When TaPd3 (I4/mmm) is measured, the formation enthalpy is -0.3742 eV/atom (direct synthesis calorimetry at 1473 K). We ran r2SCAN meta-GGA on intermetallic TaPd$_{3}$ [Pmmn] and found that its heat of formation is -0.5 eV per atom.
When NbRu2Ti [P4/mmm] is calculated with r2SCAN meta-GGA, the theoretical density is 9.400 g/cm^3, the ⟨d$_{NN}$⟩ is 2.700 angstrom, the lattice parameter a is 4.409 angstrom, the c-axis length is 3.116 angstrom and the mean nearest-neighbour (NN) distance of titanium for a coordination number of 8 is 2.700 angstrom.
When intermetallic Ir$_{2}$Co$_{3}$Ni$_{3}$ [Pmm2] (1 + 1 superlattice) is calculated with HSE12s, the DOS within ~0.4 eV of E$_{F}$ is 0.442 states/eV per atom, the DOS spin polarization near E$_{F}$ is -27.98 % and the maximum local spin moment is 2.392 μ_B.
We ran DFT (PBEsol) on intermetallic Fe$_{2}$Co$_{4}$AlGa [P4/nmm] (2 + 2 superlattice) and found that its magnetic moment is 1.2 μ_B/atom.
We ran MACE-MPA-0 (machine-learned potential) on ordered RhAl$_{0.5}$In$_{0.5}$ [Fm$\bar{3}$m] (1 + 1 superlattice) and found that its bulk elastic modulus is 166 GPa.
When intermetallic TiCd [P4/nmm] is calculated with HSE06 hybrid DFT, the DOS within ~0.4 eV of E$_{F}$ is 0.396 states/eV per atom.
We ran RPA@PBEsol on the cobalt gallium germanide Co$_{2}$GaGe [Fm$\bar{3}$m] (remark: doubtful: it includes the strain energy of another functional's geometry) and found that its heat of formation is -0.1 eV per atom.
When intermetallic Fe$_{3}$Cd [Pm$\bar{3}$n] is calculated with r2SCAN meta-GGA, the magnetic moment is 2.1 μ_B/atom.
We ran MACE-MPA-0 (machine-learned potential) on RhAl2 [Fm-3m] and found that its heat of formation is -0.7 eV per atom.
When the chromium boride Cr$_{2}$B$_{3}$ [Cmcm] is calculated with r2SCAN meta-GGA, the DOS within ~0.4 eV of E$_{F}$ is 0.588 states/eV per atom.
We ran PET-OMat-S (machine-learned potential) on Ta4ReWMnCr [Pm] (2 + 2 superlattice) and found that its isotropic shear modulus μ (Hill approximation) is 96.75 GPa, its Hill Young's modulus E$_{H}$ is 255.8 GPa, its Voigt-Reuss-Hill Poisson ratio ν$_{VRH}$ is 0.322, its polycrystalline P-wave velocity is 4.826 km/s, its v$_{t}$ (polycrystal) is 2.473 km/s and its Debye temperature from elastic constants is 328.9 K.
When intermetallic V$_{2}$Cu$_{2}$AlIn [P4/nmm] (2 + 2 superlattice) is calculated with r2SCAN meta-GGA, the atomic volume is 14 Å³/atom.
We ran r2SCAN meta-GGA on CdSiAsP [P$\bar{4}$] (2 + 2 superlattice) and found that its heat of formation is -0.2 eV per atom.
We ran r2SCAN meta-GGA on intermetallic Ir$_{2}$Pb$_{3}$ [P$\bar{3}$m1] and found that its heat of formation is 0.3 eV per atom.
We ran r2SCAN meta-GGA on ordered ZnSe$_{0.5}$S$_{0.5}$ [P$\bar{4}$m2] (1 + 1 superlattice) and found that its electron band mass is 0.16 m_e.
When intermetallic Ta$_{2}$VMn [P4/mmm] is calculated with DFT (PBEsol), the DOS within ~0.4 eV of E$_{F}$ is 0.893 states/eV per atom.
When intermetallic TiGaRuIr [R$\bar{3}$m] (2 + 2 superlattice) is calculated with r2SCAN meta-GGA, the heat of formation is -0.8 eV per atom.
When intermetallic IrFe$_{2}$Co$_{2}$Ni [P2$_{1}$] (2 + 2 superlattice) is calculated with DFT (PBEsol), the atomic volume is 11 Å³/atom.
We ran HSE12s on ThSi2-type YSi$_{2}$ and found that its DOS within ~0.4 eV of E$_{F}$ is 0.347 states/eV per atom.
When Co2C [Pnnm] is calculated with r2SCAN meta-GGA, the DOS within ~0.4 eV of E$_{F}$ is 0.981 states/eV per atom.
When HfCu3 [Pm-3m] is calculated with PET-OMat-S (machine-learned potential), the Voigt-Reuss-Hill Poisson ratio ν$_{VRH}$ is 0.402, the polycrystalline P-wave velocity is 3.856 km/s, the v$_{t}$ (polycrystal) is 1.564 km/s and the Debye temperature from elastic constants is 215.0 K.
In the lab, HgS (F-43m) shows a volume of 25.05 Å³/atom (diffraction). We ran SG4 on β-HgS [F$\bar{4}$3m] and found that its atomic volume is 25 Å³/atom.
In experiments on Al3Ti (DO22, I4/mmm), the formation enthalpy is -146.4 kJ/mol, or -0.3793 eV/atom (298 K). We ran PET-OMat-S (machine-learned potential) on D023 Al$_{3}$Ti and found that its heat of formation is -0.4 eV per atom.
Experimentally, Al (Fm-3m) has a longitudinal speed of sound of 6.35 km/s (commercial purity 1100-O), a transverse speed of sound of 3.08 km/s (polycrystal, 293 K) and a Debye temperature of 428 K (referred to 0 K). Experimentally, Al (face-centered cubic, Fm-3m) has a Poisson's ratio of 0.34. When hcp Al is calculated with HSE06 hybrid DFT, the C33 is 118.3 GPa, the C44 is 12.39 GPa, the Voigt-Reuss-Hill Poisson ratio ν$_{VRH}$ is 0.384, the polycrystalline P-wave velocity is 6.217 km/s, the v$_{t}$ (polycrystal) is 2.701 km/s and the Debye temperature from elastic constants is 357.5 K.
When chalcopyrite CdSiAs$_{2}$ [I$\bar{4}$2d] is calculated with LMBJ, the reciprocal of the direction-averaged inverse hole effective mass is 0.234 m_e.
We ran PET-OMat-S (machine-learned potential) on intermetallic Ni$_{3}$Bi [Pm$\bar{3}$m] and found that its heat of formation is 0.2 eV per atom.
We ran DFT (PBEsol) on the zirconium niobium nitride ZrNb$_{2}$N [P4/nmm] and found that its heat of formation is -0.9 eV per atom.
We ran rSCAN on NiSnSb2 [P3m1] and found that its calculated band gap is 0.0 eV.
When ordered Ru$_{2}$Si$_{0.5}$Ge$_{0.5}$ [Pmc2$_{1}$] (1 + 1 superlattice) is calculated with MACE-MPA-0 (machine-learned potential), the atomic volume is 14 Å³/atom.
When intermetallic PdAg$_{2}$Au$_{2}$ [Pmmn] (2 + 2 superlattice) is calculated with PET-OMAD-S (machine-learned potential), the heat of formation is -0.1 eV per atom.
When a 2D slab of indium oxide In$_{2}$O (two layers, turned 180°, In over a deeper In) is calculated with DFT-LDA, the calculated band gap is 0.0 eV.
We ran DFT (PBEsol) on intermetallic Rh$_{6}$CoNi [Pmma] (2 + 2 superlattice) (remark: doubtful) and found that its magnetic moment is 0.6 μ_B/atom.